Computed values

| Formula | Symmetry | lab value | Method | Result |
|---|---|---|---|---|
| orthorhombic ZnGeN2 | - | - | Boltzmann equation in the hybrid HSE06 | coherence fraction κ_C/κ_L at room temperature (HSE06, BTE) 0.34 %; anisotropy factor κ_lat(max)/κ_lat(min) at room temperature from the BTE with the HSE06 hybrid functional 1.08; HSE06 Boltzmann-transport lattice thermal conductivity κ_l along the poorest-conducting direction at room temperature 61.19 W/mK; mean frequency-normalised phonon linewidth at room temperature from HSE06 Boltzmann transport 0.71 %; directionally averaged HSE06 κ_L at room temperature 63.68 W/mK |
| monoclinic AgO | P21/c, No. 14 | - | Boltzmann equation in the hybrid HSE06 | coherence fraction κ_C/κ_L at room temperature (HSE06, BTE) 1.44 %; anisotropy factor κ_lat(max)/κ_lat(min) at room temperature from the BTE with the HSE06 hybrid functional 1.86; HSE06 Boltzmann-transport lattice thermal conductivity κ_l along the poorest-conducting direction at room temperature 6.66 W/mK; mean frequency-normalised phonon linewidth at room temperature from HSE06 Boltzmann transport 1.23 %; directionally averaged HSE06 κ_L at room temperature 9.4 W/mK |
| calciotantite (CaTa4O11) | - | - | Boltzmann equation in the hybrid HSE06 | coherence fraction κ_C/κ_L at room temperature (HSE06, BTE) 30.29 %; anisotropy factor κ_lat(max)/κ_lat(min) at room temperature from the BTE with the HSE06 hybrid functional 1.64; HSE06 lattice thermal conductivity along the least conductive direction at room temperature 1.82 W/mK; mean frequency-normalised phonon linewidth at room temperature from HSE06 Boltzmann transport 4.24 %; orientationally averaged κ_ph at room temperature from the BTE with HSE06 force constants 2.21 W/mK |
| pyrochlore Lu2Sn2O7 | - | - | Boltzmann equation in the hybrid HSE06 | coherence fraction κ_C/κ_L at room temperature (HSE06, BTE) 27.53 %; anisotropy factor κ_lat(max)/κ_lat(min) at room temperature from the BTE with the HSE06 hybrid functional 1.00; HSE06 Boltzmann-transport lattice thermal conductivity κ_l along the poorest-conducting direction at room temperature 2.20 W/mK; mean frequency-normalised phonon linewidth at room temperature from HSE06 Boltzmann transport 6.68 %; orientationally averaged κ_ph at room temperature from the BTE with HSE06 force constants 2.20 W/mK; directionally averaged HSE06 κ_L at room temperature with 20 nm grains 1.38 W/mK |
| chalcopyrite CdSiAs2 | I-42d | - | Boltzmann equation in the hybrid HSE06 | coherence fraction κ_C/κ_L at room temperature (HSE06, BTE) 1.35 %; anisotropy factor κ_lat(max)/κ_lat(min) at room temperature from the BTE with the HSE06 hybrid functional 1.10; HSE06 Boltzmann-transport lattice thermal conductivity κ_l along the poorest-conducting direction at room temperature 7.93 W/mK; mean phonon Γ/ω (HSE06, 300 K) 0.9 %; orientationally averaged κ_ph at room temperature from the BTE with HSE06 force constants 8.45 W/mK |
| CaFeOSe | Pnma | - | Boltzmann equation in the hybrid HSE06 | coherence fraction κ_C/κ_L at room temperature (HSE06, BTE) 3.28 %; mean frequency-normalised phonon linewidth at room temperature from HSE06 Boltzmann transport 1.56 % |
| orthorhombic Mg2VN3 | Cmc21, No. 36 | - | Boltzmann equation in the hybrid HSE06 | coherence fraction κ_C/κ_L at room temperature (HSE06, BTE) 1.03 %; anisotropy factor κ_lat(max)/κ_lat(min) at room temperature from the BTE with the HSE06 hybrid functional 1.23; HSE06 Boltzmann-transport lattice thermal conductivity κ_l along the poorest-conducting direction at room temperature 29.67 W/mK; mean frequency-normalised phonon linewidth at room temperature from HSE06 Boltzmann transport 0.78 %; directionally averaged HSE06 κ_L at room temperature 33.9 W/mK |
| rhombohedral LaAlO3 | - | thermal conductivity 9 W/(m K) (295 K) | Boltzmann equation in the hybrid HSE06 | coherence fraction κ_C/κ_L at room temperature (HSE06, BTE) 8.27 %; anisotropy factor κ_lat(max)/κ_lat(min) at room temperature from the BTE with the HSE06 hybrid functional 1.29; HSE06 Boltzmann-transport lattice thermal conductivity κ_l along the poorest-conducting direction at room temperature 8.05 W/mK; mean frequency-normalised phonon linewidth at room temperature from HSE06 Boltzmann transport 2.18 %; directionally averaged HSE06 κ_L at room temperature 8.83 W/mK |